Computed values

We ran r²SCAN on Mg1 S4 Zn3 (space group P-43m, No. 215) and found that its calculated minimum direct energy gap is 2.94 eV. When Zn0.75Mg0.25S (alloy, P63mc) is measured, the band gap is 3.95 eV (film, 300 K, optical transmission).
We ran HSE06 on Ba3 O7 Sn2 (space group I4/mmm, No. 139) and found that its calculated minimum direct energy gap is 3.87 eV and its bandgap calculated with spin–orbit coupling (SOC) is 3.54 eV.
We ran HSE06 on ScSbSe3 (space group R3m) and found that its calculated minimum direct energy gap is 1.14 eV.
When Br3 I1 Nb1 (space group Immm, No. 71) is calculated with HSE06, the calculated minimum direct energy gap is 1.71 eV and the bandgap calculated with spin–orbit coupling (SOC) is 1.59 eV.
We ran HSE06 on K3SnTe3 (space group P21/c) and found that its calculated minimum direct energy gap is 2.07 eV.
When wurtzite aluminum antimonide (space group P63mc, No. 186) is calculated with HSE06+D3, the calculated minimum direct energy gap is 1.71 eV, the bandgap calculated with spin–orbit coupling (SOC) is 1.40 eV, the crystal density is 4.39 g cm⁻³ and the E_hull (compound itself excluded from the hull) is 9 meV per atom. Experiment gives AlSb (F-43m) a density of 4.28 g/cm³. Experiment gives AlSb (phase not stated) a band gap of 1.65 eV (77 K, indirect). Experiment gives AlSb (zincblende, F-43m) a smallest direct gap of 2.3 eV (295 K, critical point E0, electroreflectance).
When B1 O6 Sc3 (space group Cmc21, No. 36) is calculated with r²SCAN, the calculated minimum direct energy gap is 4.33 eV.
We ran HSE06 on O3 Sn1 Zr1 (space group R-3, No. 148) and found that its calculated minimum direct energy gap is 3.80 eV.
We ran HSE06 on As1 Bi1 Ca2 O6 (space group Cmc21, No. 36) and found that its calculated minimum direct energy gap is 4.59 eV, its crystal density is 5.13 g cm⁻³ and its E_hull (compound itself excluded from the hull) is -26 meV per atom.
When Cu1 Ho2 O12 Si4 (space group P-1, No. 2) is calculated with HSE06 (remark: 4f levels left out), the calculated minimum direct energy gap is 4.72 eV.
We ran HSE06 on Al3 Se8 Tl5 (space group P-42m, No. 111) and found that its calculated minimum direct energy gap is 1.07 eV and its bandgap calculated with spin–orbit coupling (SOC) is 0.87 eV.
We ran r²SCAN on Ca2 H1 Sb1 (space group P4/nmm, No. 129) and found that its calculated minimum direct energy gap is 1.59 eV.
We ran HSE06 on CaZnSi2P4 (space group I-4) and found that its calculated minimum direct energy gap is 1.84 eV, its crystal density is 2.78 g cm⁻³ and its E_hull (compound itself excluded from the hull) is 144 meV per atom.
We ran HSE06 on Ca1 Mg1 O7 Si2 Sr1 (space group P21, No. 4) and found that its calculated minimum direct energy gap is 6.67 eV and its bandgap calculated with spin–orbit coupling (SOC) is 6.31 eV.
When BaTm2ZnO5 (space group Pnma) is calculated with HSE06 (remark: 4f levels left out), the calculated minimum direct energy gap is 4.75 eV and the bandgap calculated with spin–orbit coupling (SOC) is 4.74 eV.
We ran HSE06 on calcium stannate (space group R-3, No. 148) and found that its calculated minimum direct energy gap is 5.06 eV and its bandgap calculated with spin–orbit coupling (SOC) is 4.79 eV. When CaSnO3 (R-3) is measured, the band gap is 4.4 eV (powder, optical absorption).
We ran HSE06 on Cr1 In1 O3 (space group R3c, No. 161) and found that its calculated minimum direct energy gap is 3.84 eV and its bandgap calculated with spin–orbit coupling (SOC) is 3.43 eV.
When N6 Sr5 Ti2 (space group C2/c, No. 15) is calculated with HSE06, the calculated minimum direct energy gap is 2.58 eV, the bandgap calculated with spin–orbit coupling (SOC) is 2.58 eV, the crystal density is 4.29 g cm⁻³ and the E_hull (compound itself excluded from the hull) is 29 meV per atom.
We ran HSE06 on Al6 C3 N2 (space group R-3m, No. 166) and found that its calculated minimum direct energy gap is 3.27 eV, its crystal density is 3.16 g cm⁻³ and its E_hull (compound itself excluded from the hull) is 56 meV per atom. In the lab, it shows a density of 3.076 g/cm³ (X-ray density, X-ray diffraction).
We ran HSE06 on Cu2 Ge1 Mg1 Se4 (space group I-42m, No. 121) and found that its calculated minimum direct energy gap is 1.26 eV and its bandgap calculated with spin–orbit coupling (SOC) is 1.18 eV.
When Cu1 Ga1 S4 Sn1 (space group P4122, No. 91) is calculated with HSE06, the calculated minimum direct energy gap is 1.78 eV and the bandgap calculated with spin–orbit coupling (SOC) is 1.62 eV.
We ran PBE0 on ilmenite-type magnesium metagermanate (space group R-3, No. 148) and found that its calculated minimum direct energy gap is 6.88 eV, its crystal density is 4.98 g cm⁻³ and its E_hull (compound itself excluded from the hull) is 15 meV per atom. Measurements on it find a density of 4.97 g/cm³ (ilmenite). Measurements on MgGeO3 (Pbca) find an optical gap of 5.68 eV (polycrystal, 295 K, diffuse reflectance).
We ran HSE06 on Ag1 Al1 O4 Zn2 (space group I-42m, No. 121) and found that its calculated minimum direct energy gap is 2.43 eV and its bandgap calculated with spin–orbit coupling (SOC) is 1.88 eV.
When defect chalcopyrite CdGa2Te4 (space group I-4) is calculated with HSE06, the calculated minimum direct energy gap is 1.95 eV and the bandgap calculated with spin–orbit coupling (SOC) is 1.63 eV.